[HSE06] Sr₃BaSbBr₅ (space group Imm2), -1.6% (010) biaxial strain: calculated E_gap = 1.99 eV
[revTPSS] Ga₂Pt₂Ba (space group I4/mmm): calculated E_gap = 0.00 eV
[HISS] MoPt2-type Pt₂W: calculated E_gap = 0.00 eV
[optB88-vdW] Li₄TeSeS₄ (space group C2/m): calculated E_gap = 1.11 eV
[PBEsol+SOC] AuBa₂As (space group R3̄m): calculated E_gap = 0.50 eV
[DSH] magnesium indium telluride (MgIn₂Te₄) (space group I4̄2m): calculated E_gap = 1.77 eV
[HISS] MoW₂TaP₄ (space group Pmm2): calculated E_gap = 0.00 eV
[DD-PBE0] chalcopyrite silver aluminum sulfide, +1.2% (001) biaxial strain: calculated E_gap = 3.21 eV; vs measured: unstrained AgAlS2 (I-42d): band gap = 3.13 eV (single crystal, room-temperature gap)
[PBEsol+DMFT] WMoC2 (space group Pmm2): calculated E_gap = 0.00 eV; vs measured: WMoC2 (hexagonal, P-6m2): band gap = 0 eV (a metal, no gap)
[HSE06] PdMoV₂ (space group P4/mmm): calculated E_gap = 0.00 eV
[HSE06] YGaAlN3 (space group P63mc): calculated E_gap = 3.16 eV
[LDA] NaBa4CuC2O10 (space group I-42m), at 12 GPa: calculated E_gap = 1.32 eV
[LDA] rubidium iodate (RbIO₃) (space group R3m): calculated E_gap = 1.02 eV; vs measured: optical gap = 4.0 eV (at an unstated temperature)
[DD-r2SCANH] YHOSe (space group P2₁/m), -1.5% (001) biaxial strain: calculated E_gap = 3.67 eV
[TPSS] cadmium aluminum selenide (CdAl₂Se₄) (space group Cccm): calculated E_gap = 0.22 eV; vs measured: CdAl2Se4 (I-4): band gap = 3.08 eV (13 K, optical energy gap)
[HSE06] K₃FrBr₄ (space group Cmmm): calculated E_gap = 5.18 eV
[HSE06] BeMn3Se4 (space group Cm): calculated E_gap = 3.12 eV
[r²SCAN] Mo2Ge (space group P4/nmm), on the lattice of Ti2Ge: calculated E_gap = 0.00 eV
[HSE12s] Zn₃BeSe₂Te₂ (space group Pmm2): calculated E_gap = 2.44 eV
[rVV10+SOC] L10 AuCu (space group P4/mmm), -1% uniaxial strain along [110]: calculated E_gap = 0.00 eV
[GW (G₀W₀@r2SCAN)] Na2HgSe2 (space group I4/mmm), +1.6% biaxial strain in the (001) plane: calculated E_gap = 2.86 eV
[HSE06@PBE] ZnCd2SeTe2 (space group P3m1): calculated E_gap = 0.76 eV
[HSE06] Sn2Pb3Si3 (space group Cmm2), +1% biaxial strain in the (001) plane, other dimensions held: calculated E_gap = 0.00 eV
[PBEsol+SOC] TiGe (space group P2₁3): calculated E_gap = 0.00 eV
[GGA-PBEsol] MgCdZn2Se2S2 (space group C2), -2.25% biaxial strain in the (001) plane, other dimensions held: calculated E_gap = 1.77 eV
[HSE06] La3Y3MgIn2Al3 (space group Imm2): calculated E_gap = 0.00 eV
[rVV10] TaTiS₃Se (space group P3m1), keeping the HfTaS₃Se lattice: calculated E_gap = 0.00 eV
[M05-2X] cadmium diphosphide (CdP₂) (space group Pna2₁): calculated E_gap = 3.99 eV; vs measured: CdP2 (P43212): band gap = 2.02 eV (single crystal, 293 K)
[HSE06] Nb2VMn3 (space group P4/mmm), +1% biaxial strain in the (110) plane: calculated E_gap = 0.00 eV
[LDA] Zn₅MgTe₂Se₄ (space group Cm): calculated E_gap = 0.65 eV
[HSE06] thortveitite-type lutetium pyrosilicate: calculated E_gap = 6.54 eV; vs measured: optical gap = 7.15 eV (10 K, exciton peak in synchrotron VUV luminescence excitation)
[HSE06] Pb₂SrTe₃ (space group P3̄m1): calculated E_gap = 1.73 eV